α-Cr₅Al₈ (R3m); PET-OMat-S (machine-learned potential); formation energy per atom 0.0 eV/atom [experiment: formation enthalpy = -197 kJ/mol (γ2)]
germanium diselenide (I4̄2d), niobium atom occupying a germanium lattice site (NbGe), on 1 of 10 sublattice sites; PBEsol+DMFT; largest lasting magnetic moment of any d shell in the paramagnetic regime 0.783 μ_B; max. instantaneous d moment 1.737 μ_B
Ta₂Pt₂Se₅Te₃ (P3m1), bromine atom occupying a selenium lattice site (BrSe) (site 5 of 5), on 1 of 20 sublattice sites; r²SCAN+D3(BJ); cell length a 3.686 angstrom; c 24.60 angstrom; avg. dopant–NN distance (3 neighbors) 2.735 angstrom; relative change in volume per atom 0.528 %
D019 Fe₃Ga, platinum atom occupying an iron lattice site (PtFe), dopant: Pt, 5.56%; N12; density of states within about 0.4 eV of the Fermi energy 0.816 states/eV per atom; spin polarization near E_F -30.52 %; net spin magnetization integrated over the cell 37.53 μ_B; maximum spin magnetic moment on a single atom 2.283 μ_B
Hg₃ZrSe₂Cl₆ (P2₁/c), neutral mercury vacancy (VHg) (site 2 of 2), 24-atom supercell; r²SCAN+D3(BJ); net spin magnetization integrated over the cell 2 μ_B; maximum spin magnetic moment on a single atom 0.589 μ_B
ZnAl4GeN6 (Cm), As substituting for N (site 4 of 4), 1 in 18; r²SCANh; computed maximum bandgap in the neighbourhood of the Fermi energy 3.070 eV; computed gap between the highest occupied and lowest unoccupied levels 3.070 eV
B1 scandium nitride, neutral nitrogen interstitial (Nᵢ), 32-atom supercell; DFT-LDA (remark: doubtful: a missing or small moment may come from starting with too little spin, or none); density of states within about 0.4 eV of the Fermi energy 0.162 states/eV per atom
Au₂Sn₃ (R3̄c), (101̄1) surface, 11.7 Å slab; AM05; work function Φ 4.3 eV
chalcopyrite silver aluminium selenide, vanadium atom occupying a silver lattice site, dopant: V, 10%; DFT (PBEsol); computed maximum bandgap in the neighbourhood of the Fermi energy 1.025 eV; computed gap between the highest occupied and lowest unoccupied levels 0.000 eV [experiment: undoped AgAlSe2 (I-42d): band gap = 2.5 eV]
Zn₂V₃O₈ (C2/m), neutral oxygen vacancy (Vac_{O}) (site 1 of 3), 26-atom supercell; HSE06 hybrid DFT (remark: doubtful: the cells may be in different spin or electronic states, so their differences needn't come from the stated change); computed maximum bandgap in the neighbourhood of the Fermi energy 1.377 eV; computed gap between the highest occupied and lowest unoccupied levels 1.377 eV; net spin magnetization integrated over the cell 2 μ_B; maximum spin magnetic moment on a single atom 0.881 μ_B
Pb₄CdSe₂Te₃ (Cm); HSE06 hybrid DFT; computed maximum bandgap in the neighbourhood of the Fermi energy 1.036 eV; computed gap between the highest occupied and lowest unoccupied levels 1.036 eV
RuRh2Al3 (P4/mmm), In substituting for Al (8-fold site), 1 in 12; r2SCAN meta-GGA; substitution energy 1.9 eV
tetragonal CsO2 (I4/mmm), (001) surface, 17.9 Å film; rev-vdW-DF2 (remark: doubtful: it includes the strain energy of another functional's geometry); surface formation energy 0.2 J/m^2
HfTiMoNi (P4mm), (110) surface, 6.7 Å slab; HSE06 hybrid DFT; computed bandgap energy 0.0 eV
MgNiSi (Pnma), (110) surface, 10.1 Å slab; r2SCAN meta-GGA; mean nearest-neighbor separation 2.377 angstrom; slab thickness d between the centres of the outermost atoms 9.711 angstrom; shortest interatomic distance 2.149 angstrom
V₅W₄Cr (P4/mmm), (110) surface, 8.5 Å slab; HSE12s; density of states within about 0.2 eV of the Fermi energy 0.723 states/eV per atom
Na₂Fe₂OSe₂ (I4/mmm), (100) surface, 4.0 Å slab; HSE12s (remark: doubtful: it includes the strain energy of another functional's geometry); surface formation energy 0.6 J/m^2
Pb₂SeTe (Pmmn); HSE06 hybrid DFT; computed maximum bandgap in the neighbourhood of the Fermi energy 0.422 eV; computed gap between the highest occupied and lowest unoccupied levels 0.422 eV [experiment: PbSe0.5Te0.5 (alloy, Fm-3m): band gap = 0.3 eV (300 K, optical gap)]
YNiAl2 (Cmmm), (100) surface, 4.2 Å film; HSE06 hybrid DFT (remark: doubtful: it includes the strain energy of another functional's geometry); surface formation energy 1.5 J/m^2
PdAl₃ (P2₁/m); r2SCAN meta-GGA; density of states within about 0.4 eV of the Fermi energy 0.266 states/eV per atom
PrNi₂In (Pmma); MACE-MPA-0 (machine-learned potential); cell volume per atom 19 Å³ per atom
SrIrZn₂ (P6₃/mmc), gold atom occupying a zinc lattice site (AuZn), on 1 of 16 sublattice sites; r2SCAN meta-GGA; density of states within about 0.4 eV of the Fermi energy 0.481 states/eV per atom
RuCo₂AlC (P4/mmm), neutral cobalt-on-ruthenium antisite (CoRu), 30-atom supercell; PBEsol+DMFT; largest lasting magnetic moment of any d shell in the paramagnetic regime 0.308 μ_B; max. instantaneous d moment 1.486 μ_B
SrCaWO₅ (P1); MACE-MPA-0 (machine-learned potential); K_0 63 GPa
TaPd2 (Immm), Sb substituting for Ta, 1 in 9; r²SCAN+SOC (remark: doubtful: it includes the strain energy of another functional's geometry); substitution energy 0.8 eV
MnGa4 (Im-3m); PBEsol+DMFT; largest lasting magnetic moment of any d shell in the paramagnetic regime 0.706 μ_B; max. instantaneous d moment 2.018 μ_B
Cu₃AgIn₃Sn (Pmm2); optB88-vdW (remark: doubtful); density of states within about 0.4 eV of the Fermi energy 0.299 states/eV per atom
cobalt indate (Fd3̄m), neutral indium vacancy (VIn), 28-atom supercell; DFT (PBEsol); density of states within about 0.4 eV of the Fermi energy 0.379 states/eV per atom; spin polarization near E_F -98.31 %; net spin magnetization integrated over the cell 15 μ_B; maximum spin magnetic moment on a single atom 2.694 μ_B
bismuth(III) selenide (P3̄m1); rev-vdW-DF2; computed bandgap energy 0.4 eV [experiment: Bi2Se3 (phase not stated): band gap = 0.3 eV (bulk, approximate)]
VIrCoAl (F4̄3m), (110) surface, 6.2 Å slab; DFT (PBEsol); density of states within about 0.2 eV of the Fermi energy 0.884 states/eV per atom; spin polarization near E_F 3.84 %; maximum spin magnetic moment on a single atom 0.625 μ_B
Ca2Zn3Ga4Si (C222), In substituting for Ga (site 2 of 3), 1 in 12; r2SCAN meta-GGA; substitution energy 0.2 eV
Sr₅Zn₂ (C2/c); r2SCAN meta-GGA; density of states within about 0.4 eV of the Fermi energy 1.118 states/eV per atom